Simulation summary

AM05 gives silver bismuth selenide (Ag3BiSe4) in P-43m an average DOS within approximately ±0.2 eV of the Fermi level of 0.688 states/eV per atom, a Voigt–Reuss–Hill shear modulus of 6.56 GPa, a Hill-averaged Young's modulus of 18.84 GPa, an elastic modulus C11 of 54.11 GPa, an elastic modulus C12 of 47.54 GPa and an elastic modulus C44 of 10.38 GPa.

Experimentally, LaTaO4 (Cmc21) at ambient pressure has a volume of 13.61 Å³/atom (diffraction). MACE-MPA-0 (machine-learned potential) predicts that LaTaO4 in I41/a (at 1.5 GPa) has a V/N of 14.3 Å3/atom.